First-principles data

r2SCAN+rVV10 gives 1T-ZrS2 (space group P-3m1) a bulk modulus K of 37 GPa. When ZrS2 (P-3m1) is measured, the bulk modulus is 32.7 GPa (powder, synchrotron XRD without pressure medium). G₀W₀@r2SCAN predicts that ScGeTe₃ (space group R3̄, no. 148) (start: r²SCAN, carriers: electrons) (remark: or more) has a G0W0 electron effective mass along the heaviest direction of 50 m_0.